Formula, Symmetry, Case, Functional, Remark, Result, measured
BaLa2ZnO5, #140, -, r²SCAN, -, static k value 31.0, "static permittivity 20.3 (ceramic, at microwave frequency)"
wurtzite AlAs(10-10), #186, -, r2SCAN+rVV10, -, semilocal ionization energy 5.57 eV; semilocal EA 3.48 eV, "AlAs (F-43m): ionisation energy 6 eV, electron affinity 3.56 eV"
BaNb2O6, #55, -, HSE06, -, theoretical E_g 4.10 eV, "BaNb2O6 (C2221): band gap 3.77 eV (powder, diffuse reflectance)"
Lu3InTe5, #11, -, r2SCAN+rVV10, -, formation energy per atom -1.31 eV atom⁻¹, -
"BN (3C polytype, 20 µm layer, dopant conc. 5E+15 cm⁻³)", -, -, Quantum ESPRESSO (PBE), -, breakdown voltage (BV) 5310 V; field giving 10⁴ impact ionizations per electron per centimeter 7.22 MV/cm; hole impact-ionization threshold E_th 6.37 eV, -
LaPd5, #191, interstitial H, r²SCAN, -, binding energy of an extra hydrogen atom to the host lattice 0.21 eV; relaxation volume of one H interstitial -3.2 Å³; net cell magnetic moment change ΔM for one added H atom 0.00 μ_B, -
"zinc-doped GaSb with a dopant concentration of 10^18.2 cm⁻³, annealed at 350 °C after growth at 400 °C, an anion share of 0.4 and a hydrogen partial pressure of 10^−3 bar", -, -, HSE (33% exact exchange) defect energies in mass action, "in holes, at the solubility limit", doping limit in cm⁻³ (log10) 20.14, -
K2BeBr4, #11, -, HSE06, -, theoretical E_g 5.49 eV, -
CaCuN, P42/mmc, (102) surface, r2SCAN+rVV10, -, surface formation energy 1.56 J/m2, -
AuAl2 (C1) for Al richness = 0.9, -, -, PBE, -, spread in electron work function (EWF) 152 meV; mean surface stress 0.340 N/m, -
L12 Pt3Ga, -, -, r²SCAN, -, total magnetic moment per atom 0.00 μ_B/atom, -
Ra2HgP2, #72, -, r2SCAN+rVV10, -, formation energy per atom -0.83 eV atom⁻¹, -
Zr2Al5Sn, #123, -, r²SCAN, -, total magnetic moment per atom 0.00 μ_B/atom, -
NaLiBa2H6, #225, -, HSE06, -, theoretical direct band gap 3.15 eV, -
wolframite-type GaTaO4, P2/c, (011) surface, r²SCAN, -, surface formation energy 1.16 J/m2, -
K3Mg2F7, #139, -, "a learned potential, on slabs that it relaxed and DFT didn't", -, "average surface energy of the equilibrium crystal shape from slabs relaxed with a machine-learned potential rather than DFT 0.41 J/m2; fractional contribution of the dominant facet family to the Wulff surface area, using MLFF-relaxed rather than DFT-relaxed slabs 53 %; Wulff shape flatness (MLIP-relaxed slabs, no DFT relaxation) 2.09; elongation of the Wulff construction from slabs optimized with a machine learning interatomic potential but not with DFT 1; equilibrium morphology sphericity (slabs optimised by ML potential, not by DFT) 0.77", -